[PBE] MoTaSSe3 (#156), (0001) biaxial strain, ε = +0.5%: density of states within about 0.2 eV of the Fermi energy = 0.440 states/eV per atom
[PBE0] BaLuPI2 (#187), at 6 GPa: computed band-gap energy = 1.8 eV
[WC] AgYCs2F6 (#225), (110) biaxial strain, ε = +1.5% (remark: doubtful): harmonic mean of the directional hole effective masses = 2.250 m_e
[SCAN] rock-salt titanium nitride (#225): density of states within about 0.2 eV of the Fermi energy = 0.405 states/eV per atom, mean Fermi velocity ⟨vF⟩ = 7.353 10⁵ m/s
[PBE] CrB-type AlHf, at 15 GPa: V/N = 17 Å3/atom
[AM05] LaPd2As2 (I4/mmm): density of states within about 0.2 eV of the Fermi energy = 0.320 states/eV per atom
[PBEsol] Ta3NbO10 (Amm2), at 4.5 GPa: softest optical mode frequency at q = 0 (negative if unstable) = 17.35 cm-1
[PBEsol] GaInAg2Se4 (#82): modulus of rigidity (Hill average) = 16.31 GPa, Young's modulus (Voigt–Reuss–Hill average) = 44.68 GPa, C11 = 71.71 GPa, C12 = 51.01 GPa, C13 = 50.26 GPa, C33 = 67.83 GPa
[r2SCAN] InScY6N8 (#12), +4.5% uniaxial deformation along [100], cell otherwise fixed (remark: doubtful): strain energy Es = 29.06 meV/atom
[SevenNet-0 (machine-learned potential)] Ga5Co2Ru3 (#166): formation enthalpy = -0.3 eV atom⁻¹
[PW91] 2H-aluminum phosphide: bulk modulus B0 = 80 GPa [observed: AlP (F-43m): bulk modulus 95 GPa]
[LDA] antifluorite potassium selenide (#225): bulk modulus B0 = 21 GPa
[PBE] wurtzite ZnSe (P63mc), +1% biaxial strain in the (0001) plane: softest optical mode frequency at q = 0 (negative if unstable) = 49.87 cm-1
[PBEsol] VHfO4 (#119): net magnetic moment μ = 0.2 μB/atom
[rev-vdW-DF2] InB7N8 (Cmm2) (remark: doubtful): harmonic mean of the directional hole effective masses = 0.697 m_e
[PET-OMat-S (machine-learned potential)] BN (boron nitride), 2D form, both in-plane lattice constants changed by +2%: softest optical mode frequency at q = 0 (negative if unstable) = 792.0 cm-1
[PBEsol] ScBaO2I (#63): mass density = 4.832 g/cm3, average nearest-neighbor distance = 2.450 angstrom, unit-cell edge length a = 6.043 angstrom, lattice constant b = 13.73 angstrom, c = 5.654 angstrom, average distance from the Sc site to its 4 nearest neighbors = 2.022 angstrom
[PBEsol] Cu3Ba2LuO6 (#123), (001) biaxial strain, ε = -1.6%: V/N = 14 Å3/atom [observed: unstrained Cu3Ba2LuO6 (P4/mmm): volume 14.55 Å³/atom (diffraction)]
[PBEsol] Cu4Pt (#71), (001) biaxial strain, ε = +1.6%: V/N = 12 Å3/atom
[PET-OMAD-S+D3(BJ) (machine-learned potential)] GaInSeTe (#8) (remark: without LO-TO splitting): highest optical phonon frequency at Γ = 255 cm-1
[PET-OMAD-S (machine-learned potential)] Zn2HgCdSe4 (#156), (0001) biaxial strain, ε = +3%: strain energy Es = 12.61 meV/atom, mean in-plane stress (negative in compression) = 2.578 GPa
[PBEsol] Cu4NiCo3 (#5), (100) biaxial strain, ε = -1%: V/N = 11 Å3/atom
[PBEsol] GaAlIn2O6 (#8), +4.5% biaxial (100) strain at constant perpendicular cell length: strain energy Es = 39.06 meV/atom, mean in-plane stress (negative in compression) = 11.44 GPa
[r2SCAN] RbGeI3 (rubidium germanium iodide) (#221), at 0.5 GPa: V/N = 41 Å3/atom [observed: RbGeI3 (Pm-3m) at ambient pressure: volume 43.07 Å³/atom (diffraction)]
[r2SCAN] NbSnSr2O6 (#123), at 9 GPa: density of states within about 0.2 eV of the Fermi energy = 0.307 states/eV per atom
[PBEsol] Ni3Cu3Mn2 (#99): formation enthalpy = 0.0 eV atom⁻¹
[PBEsol] ordered Zr0.5Hf0.5S2 (#123): V/N = 20 Å3/atom
[optB86b-vdW] Cd8PdV3 (#123) (remark: not the ground state; doubtful: it includes the strain energy of another functional's geometry): formation enthalpy = 0.2 eV atom⁻¹
[r2SCAN] WC-type tantalum nitride: density of states within about 0.2 eV of the Fermi energy = 0.029 states/eV per atom
[PBEsol] ZrTiO4 (Cmmm), -0.5% biaxial strain in the (001) plane: V/N = 11 Å3/atom
[PBE] Al3PAs2 (#44): V/N = 23 Å3/atom
[PBE] ScAl3N4 (Pm): harmonic mean of the directional hole effective masses = 3.211 m_e